Calculated properties

We ran GGA-PBEsol on cubic SnAgSc [F-43m] and found that its volume is 22.1 Å³ per atom. As measured, SnAgSc (P-62m) has a volume of 20.94 Å³/atom (293 K, diffraction).
We ran BLYP on tetragonal NbSiP [P4/nmm] and found that its volume is 16.2 Å³ per atom.
When hexagonal Lu2TeSeH2 [P-6m2] (1 + 1 superlattice) is calculated with r2SCAN+D4, the volume is 16.7 Å³ per atom.
We ran rev-vdW-DF2 on B2 rhodium aluminide and found that its volume is 13.5 Å³ per atom.
We ran MACE-MPA-0+D3(BJ) (machine-learned potential) on orthorhombic Sc2OS2 [Cmc2_1] and found that its volume is 16.0 Å³ per atom.
When 3R-molybdenum(IV) selenide is calculated with GFN1-xTB (tight binding) (remark: doubtful: it relaxed to a cell whose proportions differ from the given one's by over 8%), the volume is 20.2 Å³ per atom.
We ran LDA on hexagonal cobalt monotelluride (CoTe) [P6_3/mmc] and found that its volume is 16.2 Å³ per atom.
When Sn3N4 [R-3m] is calculated with r²SCAN, the volume is 13.1 Å³ per atom.